## Na2TlAsO4 in I-42m, tetragonal, fixed Na2TlPO4 cell
HSE06 results
calculated minimum direct band gap: 4.500 eV
directionally averaged hole effective mass (harmonic mean): 1.129 m0

## BaSCl in C2/m
HSE06 results
calculated minimum direct band gap: 3.351 eV

## Cd2HgS3 in P3m1, trigonal
r2SCAN results
calculated minimum direct band gap: 0.747 eV

## MgTe in F-43m, -0.5% biaxial strain in the (110) plane
HSE06@PBE results
calculated minimum direct band gap: 3.237 eV
measured: unstrained MgTe (zincblende, F-43m): band gap 3.4 eV (direct, low temperature)

## BaSr3O8 in Pmm2, +1.12% shear strain between [001] and [100]
evGW0@r²SCAN results
calculated minimum direct band gap: 5.831 eV
median optical excitation energy: 12.92 eV

## Ag3TeO3F3 in R3, rhombohedral, fixed Ag3SeO3F3 cell
HSE06 results
calculated minimum direct band gap: 1.506 eV

## C16H11N3 in P-1, triclinic, under 3 GPa pressure
HSE06+D3 results
calculated minimum direct band gap: 2.327 eV

## carbon dioxide-III, under 4 GPa pressure
mBJ results
calculated minimum direct band gap: 9.429 eV

## ordered Ba0.25Sr0.75TiO3 in Amm2, orthorhombic, fixed BaSr3Zr4O12 cell
HSE06 results
calculated minimum direct band gap: 3.193 eV
measured: Ba0.25Sr0.75TiO3 (alloy, Pm-3m): band gap 3.4 eV (film, UV-vis spectrophotometry)

## SnS2 in P21/c
WC results
calculated minimum direct band gap: 1.705 eV
measured: SnS2 (P-3m1): smallest direct gap 2.88 eV (optical measurement)

## HgMg2ZnTe4 in Pmm2
LDA results
calculated minimum direct band gap: 1.096 eV

## Sc3IrO6 in R-3, +1% biaxial strain in the (0001) plane, other dimensions held
PBEsol results
calculated minimum direct band gap: 1.986 eV

## ordered Ag2ZnSn0.5Si0.5O4 in P1, triclinic, (100) biaxial strain, ε∥ = -2.4%, ε⊥ = 0
evGW0@r²SCAN results
calculated minimum direct band gap: 1.599 eV

## TeSbCl in P3m1, trigonal
HSE06+D3 results
calculated minimum direct band gap: 1.650 eV
Hill-averaged shear modulus GH: 11.98 GPa
Young's modulus (Voigt–Reuss–Hill average): 29.78 GPa
stiffness matrix element C11: 59.73 GPa
stiffness matrix element C12: 14.48 GPa
stiffness matrix element C13: 8.16 GPa

## C7H7N5O2S in P-1, at 1.5 GPa
PBEsol+D3(BJ) results
calculated minimum direct band gap: 3.590 eV

## LaAlS3 in R-3c
TPSS results
remark: doubtful: the cells may differ in a second way, such as a distortion that only some of them made, so their differences needn't come from the stated change
calculated minimum direct band gap: 1.568 eV

## TiSnPtS6 in R3, rhombohedral, +1% biaxial strain parallel to (0001)
HSE06+D3 results
calculated minimum direct band gap: 1.754 eV
directionally averaged hole effective mass (harmonic mean): 0.968 m0
strain energy: 1.797 meV/atom
half-trace of the in-plane stress tensor (compression negative): 1.496 GPa

## Al3B4P5As2 in Imm2, orthorhombic, -0.75% biaxial strain parallel to (010)
HSE06 results
calculated minimum direct band gap: 0.352 eV

## BaYAgSe3 in Cmcm, orthorhombic, (001) biaxial strain, ε∥ = +2%, ε⊥ = 0
HSE06 results
calculated minimum direct band gap: 2.441 eV

## Hf2PtSe6 in R-3, rhombohedral
GLLB-SC results
calculated minimum direct band gap: 1.569 eV

## SbSeI in Pnma, +0.75% biaxial strain in the (001) plane
HSE06@PBE results
calculated minimum direct band gap: 2.058 eV

## InN (indium nitride)
HSE06 results
calculated minimum direct band gap: 0.506 eV
measured: band gap 0.7 eV (wurtzite, 298 K, approximate)

## Mg2Al2CdS6 in C2/m, monoclinic
SCAN results
calculated minimum direct band gap: 2.272 eV

## C10H12N2 in P21/c
rVV10 results
calculated minimum direct band gap: 3.828 eV

## TiVO3 in R3c, rhombohedral
HSE06 results
calculated minimum direct band gap: 1.512 eV
largest single-site spin moment (m_max): 2.292 μ_B

## Mg2CdZnS4 in P3m1, -1.2% biaxial strain in the (0001) plane
HSE06 results
calculated minimum direct band gap: 3.004 eV
directionally averaged hole effective mass (harmonic mean): 0.671 m0
strain energy: 2.502 meV/atom
half-trace of the in-plane stress tensor (compression negative): -1.371 GPa

## ordered Hf0.75Ti0.25S2, free-standing 2D crystal, +3% in-plane biaxial strain
HISS results
calculated minimum direct band gap: 2.260 eV

## C10H10Cl4N2Pt in C2/m, monoclinic
HSE06+D3(BJ) results
calculated minimum direct band gap: 2.024 eV

## SiSn in Pnnm
r²SCANh results
calculated minimum direct band gap: 1.304 eV

## C6H6In2F2S4 in P-1, triclinic, under 1 GPa pressure
rVV10 results
calculated minimum direct band gap: 2.954 eV

## Ruddlesden-Popper strontium orthotitanate, +0.5% biaxial strain parallel to (001)
PBEsol results
calculated minimum direct band gap: 2.107 eV

## C10F8N2 in P21/c, monoclinic
DD-r²SCANH results
calculated minimum direct band gap: 6.044 eV